DFT results

Within PET-OMAD-S (machine-learned potential), wakefieldite (YVO₄) is found to have a single-crystal elastic constant C44 of 43.16 GPa, a frequency of the highest optical mode at Γ in the computed cell of 888.6 cm^-1, a Poisson's ratio (Hill) of 0.335, a longitudinal sound velocity v_l (polycrystalline) of 6.813 km/s, a polycrystalline shear wave velocity of 3.395 km/s and a Debye temperature from elastic wave velocities of 480.6 K. As measured, it has a C44 of 48.2 GPa (zircon, 300 K, ultrasonic). As measured, YVO4 (I41/amd) has a Poisson's ratio of 0.33 (single crystal, Nd-doped).

open-framework Si (Si24) ([010], [001] shear strain component = +1.12%) was studied in HSE06, where its lowest zone-centre optic mode frequency (negative when imaginary) equals 61.19 cm^-1.